Formula & Symmetry & Case & Functional & Calculated smallest direct gap [eV] & lab value \\
\hline
ordered Sn$_{0.5}$Ge$_{0.5}$O$_2$ & Pmn2$_1$, no. 31 & +1.5% uniaxial strain along [100] & revPBE+D3(BJ) & 0.905 & - \\
Ga2AlN3 & P3m1 & +6.75% shear strain between [1-100] and [0001] & PBE0@PBE & 3.900 & Ga2AlN3 (alloy, P63mc): band gap 4.09 eV (film, photoluminescence peak) \\
Pt4SeS7 & - & sheet, +0.5% biaxial strain in its plane & HSE06@PBE & 2.647 & - \\
lanthanum yttrium oxide & P3m1, no. 156 & +0.75% uniaxial strain along [0001] & DFT (PBE) & 4.474 & - \\
Ag4ClI3 & P3m1 & +1.5% shear strain between [1-100] and [0001] & HSE06@PBE & 2.038 & - \\
ordered Hg$_{0.5}$Zn$_{0.5}$S & P3m1, no. 156 & +3% uniaxial strain along [11-20] & HSE06@PBE & 1.401 & - \\
GaAl$_2$P$_3$ & I-4m2, no. 119 & on the lattice of GaAl2As3 & HSE06@PBE & 2.356 & - \\
GeSb$_2$SeTe$_3$ & - & nanosheet, +2% biaxial strain in its plane & HSE06@PBE & 1.161 & - \\
HfSiC$_2$ & R3m, no. 160 & +2.25% biaxial strain in the (0001) plane, other dimensions held & HSE06@PBE & 2.217 & - \\
HfF$_2$I$_2$ & Cmmm, no. 65 & at 0.5 GPa & vdW-DF-C09 & 1.409 & - \\
ordered CdS$_{0.75}$Se$_{0.25}$ & Cm, no. 8 & at 2 GPa & DFT (PBE) & 0.951 & - \\
PbSrZr2O6 & I-42m & - & r2SCAN meta-GGA & 3.906 & - \\
brizziite (sodium antimonate) & - & +2.4% biaxial strain in the (0001) plane & HSE06@PBE & 3.995 & unstrained NaSbO3 (ilmenite, R-3): band gap 3.6 eV \\
orthorhombic-I HfO2 & Pbca & -1.6% biaxial strain in the (001) plane & DFT-LDA & 3.836 & unstrained HfO2 (phase not stated): smallest direct gap 5.9 eV \\
NaCl-type strontium selenide & - & - & GW (G0W0@PBE) & 4.253 & smallest direct gap 4.47 eV (NaCl type, single crystal, 2 K, direct gap at X point) \\
Bi$_5$Sb$_3$Se$_{12}$ & Pm, no. 6 & - & HSE06@PBE & 1.471 & - \\